Computed values

With G0W0@r²SCAN, we obtain for Ga2AlF7 (space group Cmcm) a calculated E_g (G0W0) of 6.94 eV. With r²SCAN+U (on a learned potential's structures, which DFT didn't relax again where its forces were small, with any size correction from that potential's own relaxations), we obtain for fresnoite-type Rb2V3O8 (ion: Cu, by: interstitial, directions: 1) (remark: here with no correction for the supercell's size) a diffusion barrier of interstitial copper along the most favourable path of 0.81 eV. With r²SCAN0, we obtain for Ba26LuO26N (space group Fm-3m) a ρ_calc of 6.20 g cm⁻³ and a ΔE vs. competing phases of 28 meV/atom. Calculations on ordered In16SbTe7.5S15.5 (space group Pmm2) with HSEsol yield a calculated VBM–CBM gap of 1.95 eV. Calculations on cesium gold nitride (Cs2AuN3) (space group P4/mbm) with r²SCAN+rVV10 yield a shear elastic modulus of 9 GPa and a Young's modulus of 24 GPa. With r²SCAN, against HSE06's band edges, we obtain for the H interstitial in strontium scandium oxide (SrSc2O4) (space group Cmcm) a formation energy of H_i⁺ at the VBM relative to H2 gas of -2.27 eV. With r²SCAN+U+rVV10, we obtain for the (10-3) surface of copper rhenium oxide (CuReO4) (space group P2_1/c) a surface formation energy of 0.45 J/m². With r²SCAN+rVV10, we obtain for hafnium zinc nitride (Hf3Zn3N) (space group Fd-3m) a ρ_calc of 11.76 g cm⁻³, a ΔE vs. competing phases of -34 meV/atom, a cohesive energy of 5.10 eV atom⁻¹ and a DOS(E_F) of 0.45 per eV per atom. Calculations on the (110) surface of hafnium nitride (Hf2N3) (space group Ia-3) with r2SCAN yield a surface formation energy of 0.84 J/m². Calculations on Ba4Sc6O13 (space group Iba2) with r2SCAN yield a shear elastic modulus of 56 GPa and a Young's modulus of 143 GPa. With r2SCAN, we obtain for the (001) surface of Ni4Al5 (space group I4/mmm) (no spin) a surface formation energy of 1.40 J/m². Calculations on the (01-12) surface of lanthanum oxide (La2O3) (space group R-3c) with r2SCAN yield an IP of 3.97 eV. With r²SCAN+rVV10, we obtain for La2InAlO6 (space group Cmc21) a mean atomic volume of 14.3 Å³ per atom. In the lab, MoSeS (P3m1) shows an optical gap of 1.78 eV (film, 1 layer, 0 K, photoluminescence of the neutral exciton). Calculations on MoSeS (space group Pnnm) with HSE06 yield a calculated E_g (direct) of 1.92 eV and a calculated E_g^SOC of 1.55 eV. With r²SCAN+rVV10, we obtain for magnesium tantalum sulfide (MgTa6S3) (space group I4/mmm) a ρ_calc of 11.34 g cm⁻³, a ΔE vs. competing phases of 117 meV/atom, a cohesive energy of 6.78 eV atom⁻¹ and a DOS(E_F) of 0.58 per eV per atom. Calculations on the (111) surface of VNi12CuZn2 intermetallic (space group I4/mmm) with r2SCAN yield a non-dissociative N2 adsorption energy with the r2SCAN functional of -0.66 eV. With r2SCAN, we obtain for Ge3N4 (space group I-43d) a magnetic moment per atom of 0.00 μB per atom. With r2SCAN, we obtain for the (111) surface of Sc5Ir4Ga intermetallic (space group P4/m) a surface formation energy of 1.85 J/m². Calculations on Al2Te2Se (space group Cmc2_1) with r²SCAN+rVV10 yield an E_form of -0.66 eV atom⁻¹. Calculations on yttrium zinc silicide (Y3Zn4Si4) (space group Immm) with r2SCAN yield an incompressibility of 95 GPa. Calculations on Ca4LaAsTe4 (space group I4/m) with HSE06 yield a calculated E_g (direct) of 1.65 eV and a calculated E_g^SOC of 1.28 eV. Calculations on Ho5Os4Ge10 (space group P4/mbm) with r2SCAN (remark: 4f moments left out) yield a magnetic moment per atom of 0.00 μB per atom. With DD-RSH-CAM with spin-orbit coupling, we obtain for ordered Mg0.5Zn0.5SiP2 (space group I-4) a calculated VBM–CBM gap of 2.19 eV. With r²SCAN+rVV10, we obtain for the (100) surface of CsAgZrTe2S (space group Pnma) a surface formation energy of 0.32 J/m².